PET-OMat-S+D3(BJ) (machine-learned potential) predicts that Mo4SSe5Te2 (space group P3m1) (+1.6% biaxial strain in the (0001) plane) has an atomic volume of 21 A^3/atom.

revPBE predicts that zinc-blende gallium arsenide (+3% biaxial strain in the (001) plane) has an atomic volume of 25 A^3/atom. When unstrained GaAs (F-43m) is measured, the volume is 22.59 Å³/atom (diffraction).

MACE-MPA-0 (machine-learned potential) gives wurtzite beryllium oxide (space group P6_3mc) (+1% uniaxial strain along [11-20]) an atomic volume of 7 A^3/atom. Experimentally, unstrained BeO (P63mc) has a volume of 6.90 Å³/atom (diffraction).

PET-OMat-S (machine-learned potential) predicts that cobalt platinum silicide (Co3PtSi4) (space group R3) has an atomic volume of 12 A^3/atom.

PET-OMat-S (machine-learned potential) gives the Ta-Nb-Co compound TaNbCo6 (space group P-6m2) (+1.2% uniaxial strain along [0001]) an atomic volume of 12 A^3/atom.

r²SCAN gives CdHg2Te3 (space group P3m1) an atomic volume of 35 A^3/atom.

PBE gives copper aluminum ditelluride (space group R-3m) an atomic volume of 23 A^3/atom.

PBEsol gives GeSi5 (space group C2/m) (-1.5% uniaxial strain along [001]) an atomic volume of 20 A^3/atom.

LDA gives the Co-Ni-Cu compound CoNiCu2 (space group P4mm) (-3.6% biaxial strain in the (001) plane) an atomic volume of 10 A^3/atom.

r²SCAN predicts that LaNbO4 (space group Cmmm) has an atomic volume of 15 A^3/atom. In experiments on LaNbO4 (C2/c), the volume is 13.85 Å³/atom (diffraction).

r²SCAN+D4 predicts that wurtzite indium nitride has an atomic volume of 16 A^3/atom. When InN (P63mc) is measured, the volume is 15.39 Å³/atom (diffraction).

PBEsol gives N4Si2Zr (space group R3m) (+3.6% biaxial strain in the (0001) plane) an atomic volume of 10 A^3/atom.

PBE gives AsNbPTa (space group Cm) an atomic volume of 17 A^3/atom.

MACE-MPA-0 (machine-learned potential) predicts that tantalum tin sulfide (Ta3SnS6) (space group P6_3/mcm) (-1.6% biaxial strain in the (11-20) plane) has an atomic volume of 21 A^3/atom.

r²SCAN gives B3InN4 (space group P3m1) an atomic volume of 8 A^3/atom.

AM05 predicts that potassium (space group Im-3m) has an atomic volume of 64 A^3/atom. Experimentally, K (Im-3m) has a volume of 72.23 Å³/atom (78 K, diffraction).

PBE predicts that Ba2O6SbV (space group P4/mmm) (spins alternating (001) planes) has an atomic volume of 14 A^3/atom.

PBEsol gives hafnium vanadium oxide (Hf3VO8) (space group C2/m) an atomic volume of 12 A^3/atom.

RPBE gives InB6Sb7 (space group R3m) an atomic volume of 22 A^3/atom.

PBEsol predicts that Cu3Au-type Pt3Ti (-2.4% biaxial strain in the (001) plane) has an atomic volume of 14 A^3/atom. Experimentally, unstrained Pt3Ti (Pm-3m) has a volume of 14.80 Å³/atom (diffraction).

PET-OMat-S (machine-learned potential) gives cubic potassium hexachlorostannate (space group Fm-3m) (+1% uniaxial strain along [111]) an atomic volume of 30 A^3/atom. Experimentally, unstrained K2SnCl6 (Fm-3m) has a volume of 27.45 Å³/atom (diffraction).

PBE+D3(BJ) predicts that Bi4Sb2Te9 (space group C2/m) (+4.5% biaxial strain in the (001) plane) has an atomic volume of 34 A^3/atom.

PBE predicts that Ge2Ni9Si3Sm4 (space group R-3m) has an atomic volume of 15 A^3/atom.

PET-OMat-S (machine-learned potential) gives Al5As3GaP3 (space group P3m1) (+2% biaxial strain in the (0001) plane) an atomic volume of 23 A^3/atom.

r²SCAN gives AlB2In3N6 (space group Cm) (at 2.5 GPa) an atomic volume of 11 A^3/atom.

PBE predicts that rutile titanium dioxide (-3% biaxial strain in the (001) plane) has an atomic volume of 10 A^3/atom. Experimentally, unstrained TiO2 (P42/mnm) has a volume of 10.39 Å³/atom (300 K, diffraction).

LDA predicts that C2GePb2 (space group R3m) has an atomic volume of 18 A^3/atom.

PET-MAD-S 1.6 (machine-learned potential) predicts that KIn2Ga (space group F-43m) has an atomic volume of 27 A^3/atom.

LDA gives marcasite-type ruthenium diarsenide (space group Pnnm) an atomic volume of 17 A^3/atom. In the lab, it shows a volume of 16.61 Å³/atom (diffraction).

PBEsol gives AsLaP2 (space group C2/m) (-3% biaxial strain in the (010) plane) an atomic volume of 20 A^3/atom.

PBEsol gives GeInSbTe4 (space group I-4m2) (at 6 GPa) an atomic volume of 27 A^3/atom.

PBEsol gives CsAgF3 (space group I4/mcm) an atomic volume of 17 A^3/atom. In experiments on it, the volume is 17.94 Å³/atom (diffraction).